| Crystal | Space group | Case | Theory | Remark | Result | experimental value |
|---|---|---|---|---|---|---|
| Cs2Zn3S4 | Ibam, orthorhombic | - | r2SCAN+rVV10 | - | bulk modulus K 36 GPa | - |
| GdRhTe | Pnma | - | r2SCAN+rVV10 | the magnetic order is undecided | max. atomic moment 7.05 μB; net magnetization 1.27 T; magnitude of the spin polarization at the Fermi level 69 %; energy of the lowest non-ferromagnetic order relative to the ferromagnetic state 2 meV per magnetic atom | - |
| Ti(CO3)2 | P2_1/c, monoclinic | - | HSEsol | - | theoretical bandgap energy 3.52 eV | - |
| TlAuBr3 (001) | Cmc2_1, orthorhombic | - | r2SCAN+rVV10 | - | surface energy γ 0.23 J m⁻² | - |
| SbAsSe3 | Pnma, orthorhombic | Se_{As} center | the study of a defect in HSE06 (with r2SCAN+rVV10's lattice and size correction) | - | EC − ED (HSE06) 0.46 eV; HSE06 defect acceptor level above the VBM 0.53 eV; deepest defect transition level measured from the nearer of the VBM and CBM (HSE06) 0.46 eV | - |
| Ti4ZnN2 | Cmcm, orthorhombic | - | DFT (r2SCAN) | - | formation energy -1.28 eV per atom | - |
| Nb7Rh | R-3m | - | RPBE | - | Ead of N using RPBE -2.10 eV | - |
| WZ GaAs | - | - | hybrid DFT (HSE06) | - | theoretical minimum vertical gap between the valence and conduction bands 1.35 eV | GaAs (cubic, F-43m): band gap = 1.42 eV (direct) |
| CaFeO(AsO4) | P2_12_12_1, orthorhombic | (010) slab | r2SCAN+U | - | valence band maximum below the vacuum level 7.40 eV | - |
| Sr2TiO4 | Pbam, orthorhombic | atoms: as cut | G₀W₀@r2SCAN | - | quasi-particle gap from single-shot GW 4.73 eV | Sr2TiO4 (I4/mmm): band gap = 3.52 eV (powder, 295 K, diffuse reflectance) |
| MoMn3B4 (10-1) | Pm, monoclinic | - | DFT (r2SCAN) | - | surface energy γ 2.78 J m⁻² | - |
| AgCuZnGeTe4 | I-4 | - | hybrid DFT (HSE06) | - | theoretical bandgap energy 0.35 eV | - |